formula, symmetry, case, measured, functional, remark, atomic volume [Å3/atom]
Mg2YFe2, #139, -, -, r2SCAN, -, 19.8
LaZnAl, #44, -2% (001) biaxial strain, -, HSE06, -, 22.8
rock salt yttrium arsenide, -, -, volume = 24.21 Å³/atom (diffraction), LAK, -, 25.5
MnW3B8, #69, -, -, HISS, not the ground state, 8.6
W3Mo3Ru2, #115, -, -, LDA, -, 14.8
BaAuSn2Ge, #107, -, -, vdW-DF3-opt2, -, 26.4
Be2Hg4Te5Se, Cm, -, -, HSE06, -, 29.1
ZrNbMoN3, #182, -, -, HSE06, -, 10.8